Q: What does HSE06 give for monoclinic K2Hg3Sn2F12 [#12]?
A: The computed band gap Eg is 3.31 eV.

Task: estimate the rev-vdW-DF2 result for Pb2HgBr6 [P-1].
Answer: formation enthalpy -0.73 eV/atom

Task: estimate the r2SCAN result for Ca2BeSi3 [P3m1].
Answer: computed band gap Eg 0.00 eV

Task: estimate the HSE06 result for CaMg2TeBr4 [P-3m1].
Answer: computed band gap Eg 2.37 eV

Task: estimate the PET-OMat, quasi-harmonic to first order, on a structure that the potential relaxed and DFT didn't result for orthorhombic LuMgCo2B8 [#38].
Answer: orientationally averaged coefficient of linear thermal expansion α at 300 K from a machine-learned interatomic potential 7.8 10⁻⁶/K, MLIP-predicted mean CLTE, 300 K to 1000 K 9.9 10⁻⁶/K, thermodynamic Grüneisen parameter at 300 K computed with a machine-learned interatomic potential 1.49, MLIP-predicted isochoric thermal pressure coefficient at 300 K 4.54 MPa/K, MLIP-predicted coefficient of thermal expansion αa at 300 K 10.6 10⁻⁶/K and coefficient of thermal expansion in the b direction at 300 K calculated with a machine learning interatomic potential 7.2 10⁻⁶/K

Task: estimate the r2SCAN+D4 with independent particles and r2SCAN+D4's gap, at 589 nm result for orthorhombic ScOBr [#59] (gap: own, wavelength: 589, thickness: 500).
Answer: real part of the refractive index at 589 nm (provided the direct gap exceeds the photon energy) 2.08 and birefringence Δn at 589 nm for a photon energy below the direct gap 0.235

Task: estimate the r2SCAN with independent particles and r2SCAN's gap, at long wavelengths result for KGeSiH [P3m1].
Answer: long-wavelength birefringence in the independent-particle approximation 0.604 and n(0) (IPA) 2.90

Q: What does r2SCAN give for triclinic Ag2Mo2O7?
A: The formation enthalpy is -1.60 eV/atom.

Task: estimate the r2SCAN result for LiPtH [P4/mmm].
Answer: electrical resistivity of a square nanowire 8 nm wide at 300 K (r2SCAN) 5.3 uOhm cm

Q: What does PBEsol, from the Fermi surface give for tetragonal Li3Pd4Pb [#123]?
A: The average plasma frequency ωp is 5.78 eV.

Task: estimate the r2SCAN+rVV10 result for tetragonal Ge5Te2 [#115].
Answer: magnetic moment per atom 0.00 μB per atom

Task: estimate the a fit to the RPA's screening (on r2SCAN's bands) result for K2LiBP2 [Immm].
Answer: inverse screening length 1.11 Å⁻¹

Q: What does a learned potential, harmonic, on a structure that the potential relaxed and DFT didn't give for zircon-type YPO4 (element: Y)?
A: The frequency of the softest zone-centre optic mode with a machine-learning interatomic potential (negative when imaginary) is 116 cm^-1, the highest zone-centre mode wavenumber from an ML force field neglecting LO/TO splitting is 1081 cm^-1, the MLIP-predicted frequency of the softest cell-doubling mode (negative for an unstable mode) is 71 cm^-1, the frequency of the most unstable phonon mode with a machine-learned interatomic potential (negative, or 0 if all modes are stable) is 0 cm^-1, the MLIP maximum phonon frequency is 1221 cm^-1 and the first moment of the normalised phonon DOS from a machine-learned potential is 497 cm^-1.
When it is measured, the highest zone-centre phonon is 1058 cm⁻¹ (Raman).

Task: estimate the evGW0 result for RhSbTe [P213].
Answer: computed band gap Eg 0.90 eV

Q: What does PBEsol, Reuss's bound at 300 K give for AcB2C2 [I4/mcm]?
A: The Reuss-averaged bulk modulus at 300 K (PBEsol) is 147 GPa.

Task: estimate the r2SCAN+rVV10 result for tetragonal BaHfS3 [#140] (remark: without LO-TO splitting).
Answer: highest Γ-point phonon frequency 447 cm^-1